First-principles data

stannite-type Cu2CoSnS4 was studied in r2SCAN+D4, where its spin moment of Co equals 2.22 μB.
Within B3LYP, CdI2-type CoI2 (remark: it relaxed far from the starting structure) is found to have a spin moment of Co of 2.61 μB.
CoGa2O4 (Imma, #74) (geometry: r2SCAN+U) was studied in PBEsol with its own U and V, where its spin moment of Co equals 2.59 μB.
Within PBE+D3, LaCoGe3 (I4mm) is found to have a spin moment of Co of 0.00 μB.
CoF2 (P4_2/mnm, #136) was studied in r2SCAN, where its spin moment of Co equals 2.60 μB. In experiments on it, the ordered moment is 2.57 μB (rutile, powder, for Co, neutron diffraction).
Heusler Co2MnSi was studied in vdW-DF3-opt2, where its spin moment of Co equals 1.07 μB and its spin moment of Mn equals 2.87 μB. Measurements on Co2MnSi (Fm-3m) find an ordered moment of 0.75 μB (Heusler, for Co) and an ordered moment of 3.57 μB (Heusler, for Mn).
Within r2SCAN0, LuCo3B2 (P6/mmm, #191) is found to have a spin moment of Co of 1.66 μB.
Within r2SCAN+rVV10, YCo3B2 (P6/mmm, #191) is found to have a spin moment of Co of 0.61 μB.